MnPt6Ni (P4/mmm, #123)
functional: PET-OMat-S (machine-learned potential)
E_f: -0.2 eV/atom

Ti3NbN (Pm-3m)
functional: HSE06
remark: doubtful: it includes the strain energy of another functional's geometry
E_f: -0.8 eV/atom

Ga3P2As (Immm)
functional: r2SCAN
E_f: 0.0 eV/atom

Lu2Si2Se7 (C2/m, #12)
functional: r2SCAN
E_f: -1.0 eV/atom

In3Al5As3Sb5 (R3m, #160)
functional: r2SCAN+D3(BJ)+SOC
remark: doubtful: it includes the strain energy of another functional's geometry
E_f: -0.3 eV/atom

MgBi2O6 (P4_2/mnm, #136)
functional: r2SCAN
E_f: -1.4 eV/atom

MoMnIr2 (P4/mmm, #123)
functional: WC
remark: doubtful: it includes the strain energy of another functional's geometry
E_f: -0.3 eV/atom

Au2GaSn2 (Cmc2_1, #36)
functional: MACE-MPA-0 (machine-learned potential)
E_f: -0.1 eV/atom

Cd5ZnSe5Te (Pmm2, #25)
functional: PBEsol
E_f: -0.5 eV/atom

MgLi2SiSe4 (I-42m)
functional: PBEsol
E_f: -1.0 eV/atom

PdHgCu3 (C2/c, #15)
functional: OFR2
remark: doubtful: it includes the strain energy of another functional's geometry
E_f: 0.0 eV/atom

Ti5Al3 (Cmmm, #65)
functional: HSE06
E_f: -0.3 eV/atom

Zn6Te5O (I222, #23)
functional: MACE-MPA-0 (machine-learned potential)
E_f: -0.4 eV/atom

VW3S4Te4 (P3m1, #156)
functional: LDA
remark: doubtful: it includes the strain energy of another functional's geometry
E_f: -0.4 eV/atom

NbZrInC (P-3m1)
functional: r2SCAN
E_f: -0.7 eV/atom

Ag9Cu (P4/m)
functional: PBEsol
E_f: 0.0 eV/atom

Y5AsSe4 (Immm, #71)
functional: HSE06
E_f: -2.0 eV/atom

LaFeO3 (R-3c, #167)
functional: r2SCAN
remark: doubtful
E_f: -2.8 eV/atom
lab value: LaFeO3 (Pnma): formation enthalpy = -1351 kJ/mol, or -2.801 eV/atom (compiled experimental thermochemistry)

Ni3N2 (R-3c, #167)
functional: vdW-DF-cx
E_f: 0.2 eV/atom

HfTa2C (Cmmm, #65)
functional: SCAN
remark: doubtful: it includes the strain energy of another functional's geometry
E_f: -0.5 eV/atom

Sc3Pd4Zn2 (C2/m, #12)
functional: PBEsol
E_f: -0.8 eV/atom

CaGa2GeO6 (R-3)
functional: PBEsol
E_f: -2.2 eV/atom

VSn2Pt2Se10 (P-3m1, #164)
functional: r2SCAN+D3(BJ)
remark: doubtful: it includes the strain energy of another functional's geometry
E_f: -0.5 eV/atom

Sc2TiZnN (P4/mmm, #123)
functional: PBEsol
E_f: -1.0 eV/atom